When CdPbTe2 (P4/mmm) is calculated with PET-OMAD-S (machine-learned potential), the volume is 30.3 Å³ per atom.
We ran SCAN+rVV10 on YSH (P-6m2) and found that its volume is 15.0 Å³ per atom.
We ran DFT (r2SCAN) on hexagonal WSi2 (P6222) (-1% uniaxial strain along [0001]) and found that its volume is 13.3 Å³ per atom. Measurements on unstrained WSi2 (I4/mmm) find a volume of 13.48 Å³/atom (diffraction).
When GaCuAu₂ (P4/mmm) is calculated with DFT (PBEsol), the volume is 15.2 Å³ per atom.